Simulation summary

Compound	Symmetry	Case	Functional	Bulk modulus B0 [GPa]	expt.
FeGe(OH)6	P1	-	r²SCAN, Reuss's bound at 300 K	78	FeGe(OH)6 (tetragonal stottite, P42/n): bulk modulus = 78.4 GPa (single crystal, 300 K, high-pressure single-crystal X-ray diffraction)
brucite (magnesium hydroxide)	-	-	LAK	58	bulk modulus = 39.6 GPa (brucite (CdI2-type, trigonal), 300 K, synchrotron powder X-ray diffraction under pressure)
ytterbium telluride (YbTe)	Fm-3m	-	OFR2	41	bulk modulus = 46 GPa
cementite (iron carbide)	-	-	rVV10	204	bulk modulus = 175 GPa (cementite, 300 K, ferromagnetic state, equation of state fit)
orthorhombic CaZrO3	Pnma	-	optB88-vdW	157	bulk modulus = 154 GPa (GdFeO3-type perovskite, isothermal, from high-pressure compression)
B1 potassium chloride	-	geometry optimized at the r²SCAN+rVV10 level	RPA	21	bulk modulus = 17.5 GPa (295 K)
BaTiSi3O9	P-6c2	-	B3LYP	115	bulk modulus = 117.9 GPa (benitoite, low-pressure hexagonal, single crystal, single-crystal X-ray diffraction compression)
yttrium hexaboride (YB6)	Pm-3m	-	optB86b-vdW	170	bulk modulus = 165.9 GPa (cubic CaB6-type, 300 K, synchrotron X-ray diffraction in diamond anvil cell)
hedenbergite (CaFeSi2O6)	-	-	r²SCAN+D3	123	bulk modulus = 118 GPa (single crystal, single-crystal X-ray P-V data to 9.97 GPa)
α-chromia	-	-	r²SCAN+D4	239	bulk modulus = 238 GPa (eskolaite, isothermal)
Mg3Al2Si3O12	Ia-3d	-	vdW-DF3-opt2	165	bulk modulus = 166 GPa (garnet (pyrope))
Ca2N	R-3m	-	PBEsol, Reuss's bound, as under hydrostatic pressure	34	bulk modulus = 45 GPa (synchrotron powder XRD in a diamond-anvil cell at room temperature)